| compound | symmetry | case | lab value | functional | remark | result |
|---|---|---|---|---|---|---|
| ZrNBr | - | sheet, -2% biaxial strain in its plane | - | DFT-PBEsol | - | ionization potential (IP) 6.22 eV |
| InSbPAs | Pmm2 | -0.75% biaxial strain in the (010) plane | - | DFT-PBEsol | - | computed electronic band gap 0.00 eV |
| Ga4Al2P3N3 | Pm | - | - | PET-OMat-S (machine-learned potential) | - | θD^el 497.3 K |
| GeSi2O6 | C222 | under biaxial strain of +2% in the (100) plane | - | DFT-PBEsol | - | V/N 15.2 Å3/atom |
| CuGeSeTe | P4/mmm | - | - | PET-OMat-S (machine-learned potential) | without LO-TO splitting | ω_max(Γ) 129 cm^-1 |
| diamond cubic Si | Fd-3m | - | smallest direct gap 3.4 eV (diamond, approximate) | DFT-r2SCAN | - | computed lowest direct bandgap 2.739 eV |
| SnSi9C2 | Cm | - | - | SCAN | doubtful: it includes the strain energy of another functional's geometry | E_form 0.25 eV atom⁻¹ |
| HfSnO4 | Cmmm | -2.4% uniaxial deformation along [100] | - | DFT-PBEsol | - | computed lowest direct bandgap 2.446 eV |
| Ba3Fe2O6 | I4/mmm | - | - | PBE+U | - | lattice parameter a 4.037 angstrom; lattice constant c 21.59 angstrom |
| hcp Cd | P63/mmc | +2% biaxial strain in the (0001) plane, other dimensions held | - | AM05 | without LO-TO splitting | ω_max(Γ) 111 cm^-1 |
| Pb2ZrHfO6 | R3m | - | - | DFT (LDA) | - | V/N 14.0 Å3/atom |
| baddeleyite TiO2 | - | - | volume 8.68 Å³/atom (diffraction) | CHGNet 0.3.0 (machine-learned potential) | - | V/N 10.2 Å3/atom |
| orthorhombic CsPbBr3 | Pnma | - | - | DFT-PBEsol | - | computed lowest direct bandgap 2.853 eV |
| FeGeSi | Ima2 | AFM, alternating (110) planes | - | DFT-PBE | - | magnetic moment 0.00 Bohr magnetons per atom |
| H4MnO2BrCl | Cm | uniaxial strain ∥ [010]: +1.5%, transverse dimensions constant | - | DFT-PBE | - | average nearest-neighbor distance 1.420 angstrom; shortest O–neighbor distance in the first coordination shell 0.991 angstrom; longest O bond length in the first coordination shell 0.996 angstrom |
| HfVCSi | R3m | - | - | PET-OMat-S (machine-learned potential) | - | bulk elastic modulus 163 GPa |
| WSTe | P-3m1 | -0.75% biaxial strain in the (0001) plane | - | GW (G0W0 from PBE) | - | computed electronic band gap 0.74 eV |
| GeZrO4 | P-4m2 | - | - | DFT-r2SCAN | doubtful | directional harmonic mean hole mass ⟨1/mh*⟩⁻¹ 1.570 m_e |
| LuGaO3 | P6_3cm | - | - | SevenNet-l3i5 (machine-learned potential) | - | shear modulus (VRH average) 78.80 GPa; isotropic Young's modulus in the Voigt–Reuss–Hill (VRH) scheme 204.8 GPa; second-order elastic constant C11 239.1 GPa; second-order elastic constant C12 110.9 GPa; second-order elastic constant C13 137.2 GPa; second-order elastic constant C33 306.3 GPa |
| BaCu2S2 | I4/mmm | +2% uniaxial strain along [100] | unstrained BaCu2S2 (Pnma): volume 19.51 Å³/atom (diffraction) | DFT-PBEsol | - | V/N 18.5 Å3/atom |
| La2FeScO6 | P4/mmm | at p = 10 GPa | - | DFT-PBE | - | DOS near EF (about ±0.2 eV) 0.385 states/eV per atom; spin polarization near the Fermi level -78.38 % |
| LiPdGa2 | Fm-3m | under biaxial strain of +1.6% in the (001) plane | unstrained LiPdGa2 (Fm-3m): volume 13.87 Å³/atom (diffraction) | DFT-r2SCAN | - | V/N 14.4 Å3/atom |
| CuZr | Cm | - | - | EAM (force field) | doubtful: it relaxed to a cell whose proportions differ from the given one's by over 8% | V/N 18.2 Å3/atom |
| rutile SnO2 | P42/mnm | +1.6% biaxial strain in the (001) plane, other dimensions held | unstrained SnO2 (P42/mnm): highest zone-centre phonon 781 cm⁻¹ (Raman) | DFT-PBEsol | without LO-TO splitting | ω_max(Γ) 695 cm^-1 |